Simulation summary

Q: What does r2SCAN+rVV10 give for Ca4As2Se (space group Fd-3m) (at 600 K)?
A: The frequency below which heat is carried (50%) is 39 cm-1 and the frequency below which heat is carried (90%) is 112 cm-1.

Q: What does r2SCAN+rVV10 give for Cu2InGaTe4 (space group I-42m)?
A: The percent change of axes for 1 percent of volume (a) is 0.34 and the percent change of axes for 1 percent of volume (c) is 0.33.

Task: estimate the GGA-PBEsol result for Ni3Pt4Al (space group I4/mmm).
Answer: resistivity at 300 K (a) 14 μΩ cm and resistivity at 300 K (c) 30 μΩ cm

Task: estimate the r2SCAN with spin–orbit coupling result for free carriers (electrons) in BiSb3Te6 (space group Cm) (remark: The undoped crystal's own electrons and holes change the coefficient by 10 μV/K or more up to 10¹⁸ per cm³ at 300 K, up to 10¹⁹ at 600 K and up to 10²⁰ at 900 K, and the second set's often at heavier doping and lower temperature too. Those values, of which some even have their sign reversed, hang on the gap, and on giving electrons and holes the same relaxation time. r2SCAN usually makes a gap too narrow. HSE06 gives these bands a gap of 0.12 eV).
Answer: Seebeck coefficient at 600 K (doping 1e+18 per cm³) 36 μV/K, Seebeck coefficient at 600 K (doping 1e+19 per cm³) -46 μV/K, Seebeck coefficient at 600 K (doping 1e+20 per cm³) -101 μV/K and Seebeck coefficient at 600 K (doping 1e+21 per cm³) -59 μV/K

Task: estimate the r²SCAN result for CoIn3 (space group P4_2/mnm).
Answer: phonon energy below which half of the resistivity at 77 K lies 9.7 meV

Task: estimate the HSE06 with spin–orbit coupling result for CaBe2P2 (space group P-3m1).
Answer: undoped carriers of each sign (900 K) 2.7e+16 per cm³

Q: What does r²SCAN give for BiZn2SbO6 (space group R3)?
A: The powder d is 4.49 pm/V, the largest d with pump and harmonic polarised alike is 9.37 pm/V and the Miller ratio is 0.097 pm/V.

Task: estimate the r²SCAN result for CrB-type yttrium monosilicide (at 600 K) (remark: metallic, and in good metals electrons carry most of the heat; by r2SCAN, their part is 31 W/(m K) at 300 K; the lattice part leaves out scattering by electrons, so may be too high).
Answer: lattice thermal conductivity 9.2 W/(m K), isotopically pure lattice thermal conductivity 9.2 W/(m K), lattice thermal conductivity in 100 nm grains 5.8 W/(m K), lattice thermal diffusivity 4.9 mm²/s, isochoric heat capacity 1.86 MJ/(m³ K) and heat capacity weighted anharmonic linewidth percent of frequency 1.5

Q: What does r²SCAN give for La2(CN2)3 (space group C2/m)?
A: The volume is 15.0 Å³ per atom.

Q: What does HSE06 with spin–orbit coupling give for holes in CoTaTe2 (space group P3m1)?
A: The Seebeck coefficient at 600 K (doping 1e+18 per cm³) is 555 μV/K, the Seebeck coefficient at 600 K (doping 1e+19 per cm³) is 414 μV/K, the Seebeck coefficient at 600 K (doping 1e+20 per cm³) is 224 μV/K and the Seebeck coefficient at 600 K (doping 1e+21 per cm³) is 62 μV/K.

Q: What does r2SCAN with spin–orbit coupling give for free holes in SrScSi4N7 (space group P6_3mc)?
A: The Seebeck coefficient at 600 K (doping 1e+18 per cm³) is 754 μV/K, the Seebeck coefficient at 600 K (doping 1e+19 per cm³) is 555 μV/K, the Seebeck coefficient at 600 K (doping 1e+20 per cm³) is 357 μV/K and the Seebeck coefficient at 600 K (doping 1e+21 per cm³) is 158 μV/K.

Q: What does HSE give for 3R-AgScO2?
A: The electronic permittivity is 4.80, the refractive index is 2.19, the birefringence is 0.083, the reflectance below the gap is 0.139 and the electronic polarisability is 7.35 Å³ per formula unit.

Task: estimate the r2SCAN+rVV10 result for cubic cadmium selenide (space group F-43m) (at 300 K).
Answer: median free path (heat carriers) 150 nm, median speed (heat carriers) 1.8 km/s and median lifetime (heat carriers) 78 ps

Task: estimate the r2SCAN+rVV10 result for Mn2TiSe6 (space group C2/m) (remark: has imaginary modes; may be too low, without LO-TO splitting).
Answer: highest phonon frequency 309 cm-1

Q: What does r2SCAN with spin–orbit coupling give for holes in ceria (CeO2) (space group Fm-3m)?
A: The highest power factor over relaxation time (300 K) is 60 ×10¹⁰ W/(m K² s), the highest power factor over relaxation time (600 K) is 110 ×10¹⁰ W/(m K² s) and the highest power factor over relaxation time (900 K) is 130 ×10¹⁰ W/(m K² s).

Q: What does r2SCAN+rVV10 give for NaHoSe2 (space group R-3m)?
A: The rms displacement along one axis at 298 K (Na) is 0.133 Å, the rms displacement along one axis at 298 K (Ho) is 0.090 Å and the rms displacement along one axis at 298 K (Se) is 0.091 Å.

Task: estimate the r²SCAN result for chalcopyrite copper indium sulfide.
Answer: rms displacement along one axis (S, 0 K) 5.1 pm, rms displacement along one axis (S, 300 K) 9.9 pm, rms displacement along one axis (Cu, 0 K) 5.5 pm, rms displacement along one axis (Cu, 300 K) 13.1 pm, rms displacement along one axis (In, 0 K) 4.1 pm and rms displacement along one axis (In, 300 K) 10.3 pm

Task: estimate the HSE06 with spin–orbit coupling result for free holes in K2SrCdSb2 (space group Pmc2_1).
Answer: Seebeck coefficient at 900 K (doping 1e+18 per cm³) 379 μV/K, Seebeck coefficient at 900 K (doping 1e+19 per cm³) 391 μV/K, Seebeck coefficient at 900 K (doping 1e+20 per cm³) 209 μV/K and Seebeck coefficient at 900 K (doping 1e+21 per cm³) 66 μV/K

Task: estimate the r²SCAN result for CaHfV2O8 (space group I-4m2).
Answer: vibrational free energy (50 K) 74 meV/atom, vibrational free energy (100 K) 72 meV/atom, vibrational free energy (200 K) 64 meV/atom, vibrational free energy (298 K) 48 meV/atom, vibrational free energy (600 K) -35 meV/atom and vibrational free energy (1000 K) -200 meV/atom

Task: estimate the r²SCAN result for Cu2MgSiSe2S2 (space group C2).
Answer: isochoric specific heat at 298 K 0.446 J/(g K)

Task: estimate the PBEsol with spin–orbit coupling result for Ba2BiSb2 (space group Immm).
Answer: resistivity rise at 300 K 0.34 % per K, resistivity at 77 K 24 μΩ cm, resistivity of 8nm wire along best of three axes at 300 K 53 μΩ cm, current weighted mean free path at 300 K 3.3 nm, Drude lifetime at 300 K 4.3 fs and electronic thermal conductivity by Wiedemann Franz at 300 K 7.1 W/(m K)

Task: estimate the r2SCAN and r2SCAN+rVV10 result for SrLa2Se4 (space group I-42d) (remark: signs depend on the cell's orientation).
Answer: Pockels coefficient (r41) -1.05 pm/V and Pockels coefficient (r63) -0.46 pm/V

Q: What does r²SCAN give for Gd3RuO7 (space group Cmc2_1)?
A: The vibrational free energy (50 K) is 59 meV/atom, the vibrational free energy (100 K) is 57 meV/atom, the vibrational free energy (200 K) is 45 meV/atom, the vibrational free energy (298 K) is 26 meV/atom, the vibrational free energy (600 K) is -71 meV/atom and the vibrational free energy (1000 K) is -255 meV/atom.

Q: What does r²SCAN give for GdBi2O4Cl (space group P4/mmm)?
A: The volume is 17.0 Å³ per atom.
Measurements on it find a volume of 16.75 Å³/atom (diffraction).